Computed values

## Li2CuTeS3I (Cm), +2% biaxial strain in the (010) plane
PBE results
remark: doubtful
lattice parameter c: 5.917 Å
maximum distance from Li to its first-shell neighbors: 2.667 Å
ε_⊥ (normal to the (010) plane): -0.888 %

## rosiaite (lead metaantimonate), +1.6% biaxial strain in the (10-10) plane
r²SCAN results
lattice parameter c: 5.495 Å
crystallographic density D_x: 6.716 g cm⁻³
average nearest-neighbour interatomic distance: 2.064 Å
shortest Pb–neighbor distance in the first coordination shell: 2.591 Å
maximum distance from Pb to its first-shell neighbors: 2.626 Å
ε_⊥ (normal to the (10-10) plane): -1.151 %
experimental value: unstrained PbSb2O6 (PbSb2O6 type, P-31m): a = 5.3, c = 5.37 Å

## BaSrTi2O6 (P4/mmm), -2.4% biaxial strain in the (100) plane
PBE results
lattice parameter c: 7.781 Å
crystallographic density D_x: 5.627 g cm⁻³
average nearest-neighbour interatomic distance: 2.117 Å
shortest Ti–neighbor distance in the first coordination shell: 1.909 Å
maximum distance from Ti to its first-shell neighbors: 2.031 Å
ε_⊥ (normal to the (100) plane): 1.804 %

## ordered Sn0.2Si0.8C (R3m), +1.5% uniaxial strain along [11-20]
PBEsol results
lattice parameter c: 39.13 Å
crystallographic density D_x: 4.197 g cm⁻³
average nearest-neighbour interatomic distance: 1.904 Å
shortest C–neighbor distance in the first coordination shell: 1.846 Å
maximum distance from C to its first-shell neighbors: 2.056 Å
average transverse strain: -0.249 %

## ordered Cd0.2Hg0.8Te (I-4m2), +1.5% biaxial strain in the (100) plane
PBE results
lattice parameter c: 33.54 Å
crystallographic density D_x: 6.890 g cm⁻³
average nearest-neighbour interatomic distance: 2.890 Å
shortest Cd–neighbor distance in the first coordination shell: 2.881 Å
maximum distance from Cd to its first-shell neighbors: 2.896 Å
ε_⊥ (normal to the (100) plane): -1.227 %

## beta-tridymite silica, -1.2% uniaxial strain along [11-20]
r²SCAN results
lattice parameter c: 8.561 Å
crystallographic density D_x: 1.976 g cm⁻³
average nearest-neighbour interatomic distance: 1.600 Å
shortest O–neighbor distance in the first coordination shell: 1.599 Å
maximum distance from O to its first-shell neighbors: 1.602 Å
average transverse strain: 0.394 %
experimental value: unstrained SiO2 (high tridymite, P63/mmc): a = 5.03, c = 8.22 Å (above 200 C), density 2.2 g/cm³ (given as specific gravity)

## Ba2Zr6BCl17 (I4/m), -1.2% biaxial strain in the (110) plane
PBEsol results
lattice parameter c: 9.728 Å
crystallographic density D_x: 3.761 g cm⁻³
average nearest-neighbour interatomic distance: 2.521 Å
shortest Zr–neighbor distance in the first coordination shell: 2.280 Å
maximum distance from Zr to its first-shell neighbors: 2.645 Å
ε_⊥ (normal to the (110) plane): 0.624 %
experimental value: unstrained Ba2Zr6BCl17 (I4/m): a = 11.473, c = 9.881 Å (diffraction)

## Co7Ge2Si2 (P3m1), +2% biaxial strain in the (10-10) plane
LDA results
lattice parameter c: 9.831 Å
crystallographic density D_x: 8.175 g cm⁻³
average nearest-neighbour interatomic distance: 2.258 Å
shortest Si–neighbor distance in the first coordination shell: 2.200 Å
maximum distance from Si to its first-shell neighbors: 2.628 Å
ε_⊥ (normal to the (10-10) plane): -1.775 %